Computed values

Task: estimate the SevenNet-l3i5 (machine-learned potential) result for B1 cadmium oxide.
Answer: atomic volume 13.7 Å^3/atom
In experiments on it, the volume is 12.94 Å³/atom (diffraction).

Task: estimate the rSCAN result for Rb2NbCl6 (Fm-3m).
Answer: atomic volume 27.7 Å^3/atom

Q: What does SevenNet-l3i5 (machine-learned potential) give for TiNi5 (Cmmm) (+1.5% (001) biaxial strain)?
A: The atomic volume is 11.5 Å^3/atom.

Task: estimate the MACE-MPA-0 (machine-learned potential) result for CrAlF6 (R-3).
Answer: atomic volume 12.7 Å^3/atom

Task: estimate the HSE06 result for AlB3N4 (Amm2).
Answer: atomic volume 7.2 Å^3/atom

Q: What does r2SCAN give for Mo4SiC2P (P-6m2)?
A: The atomic volume is 12.8 Å^3/atom.

Task: estimate the SevenNet-l3i5 (machine-learned potential) result for MgLa2HfO6 (R3).
Answer: atomic volume 13.4 Å^3/atom

Task: estimate the PET-OMat-S (machine-learned potential) result for Sr4AuCu3 (Pmm2).
Answer: atomic volume 28.8 Å^3/atom

Task: estimate the rigid-ion Morse (force field) result for BaTi2O5 (Pnma).
Answer: atomic volume 13.8 Å^3/atom
Experiment gives BaTi2O5 (C2) a volume of 12.70 Å³/atom (293 K, diffraction).

Q: What does SOGGA give for BaYPdNiO5 (P4mm) (under 5 GPa pressure)?
A: The atomic volume is 12.1 Å^3/atom.

Task: estimate the PBEsol result for spinel CoFe2O4 (Fd-3m) (at 6 GPa) (remark: doubtful).
Answer: atomic volume 9.0 Å^3/atom

Task: estimate the r2SCAN+rVV10 result for C26H18N4Ni (Cmc21) (under 1 GPa pressure).
Answer: atomic volume 8.5 Å^3/atom
Experiment gives C26H18N4Ni (Cmc21) at ambient pressure a volume of 9.38 Å³/atom (150 K, diffraction).

Task: estimate the r2SCAN result for Nb5Ag (Cmmm).
Answer: atomic volume 17.8 Å^3/atom

Task: estimate the PBEsol result for α-silver antimony sulfide (C2/c) (-1.2% (100) biaxial strain).
Answer: atomic volume 21.9 Å^3/atom
In the lab, unstrained AgSbS2 (C2/c) shows a volume of 23.17 Å³/atom (diffraction).

Q: What does PET-OMAD-S (machine-learned potential) give for InWN3 (Pmc21)?
A: The atomic volume is 12.4 Å^3/atom.

Task: estimate the PBEsol result for manganese aluminum (Pm-3m) (↑↑↓↓ spin order).
Answer: atomic volume 12.4 Å^3/atom

Task: estimate the PBEsol result for iron palladium (Pm-3m) (remark: not the ground state).
Answer: atomic volume 13.6 Å^3/atom

Task: estimate the PBEsol result for Sn4Se5S (C2/m).
Answer: atomic volume 26.6 Å^3/atom

Task: estimate the PBEsol result for magnesium phosphide (C2/m).
Answer: atomic volume 19.7 Å^3/atom
When Mg3P2 (Pn-3m) is measured, the volume is 20.75 Å³/atom (diffraction).

Task: estimate the r2SCAN result for B4NP2As (P3m1).
Answer: atomic volume 10.8 Å^3/atom

Task: estimate the r2SCAN+rVV10 result for NiPtAl12 (P-1).
Answer: atomic volume 15.0 Å^3/atom

Task: estimate the MACE-MPA-0 (machine-learned potential) result for Co3Rh5 (P4/mmm).
Answer: atomic volume 13.2 Å^3/atom

Q: What does r2SCAN give for GaInCr2O8 (P-3m1)?
A: The atomic volume is 14.7 Å^3/atom.

Q: What does r2SCAN+D3(BJ) give for Bi4S3 (R-3m)?
A: The atomic volume is 28.6 Å^3/atom.